Calculated properties

r2SCAN meta-GGA predicts that Se₄Ti₃ in No. 176 has a cell volume per atom of 22 Å³ per atom.
HSE06 hybrid DFT predicts that Ga₄InN₅ in No. 82 has a cell volume per atom of 12 Å³ per atom.
Experimentally, HfO2 (P21/c) has a volume of 11.53 Å³/atom (diffraction). HSE06 hybrid DFT gives HfO₂ in No. 29 a cell volume per atom of 11 Å³ per atom.
r2SCAN meta-GGA predicts that Mn2N in P42/mnm has a cell volume per atom of 11 Å³ per atom.
r2SCAN+rVV10 predicts that LaNaO₂ in No. 141 has a cell volume per atom of 16 Å³ per atom.
Experimentally, FNa (Fm-3m) has a volume of 12.44 Å³/atom (303 K, diffraction). r2SCAN meta-GGA gives CsCl-type FNa a cell volume per atom of 11 Å³ per atom.
r2SCAN meta-GGA predicts that CaIr₃PtY in No. 160 has a cell volume per atom of 18 Å³ per atom.
r2SCAN meta-GGA predicts that Ni5Ge3 in Cm has a cell volume per atom of 12 Å³ per atom.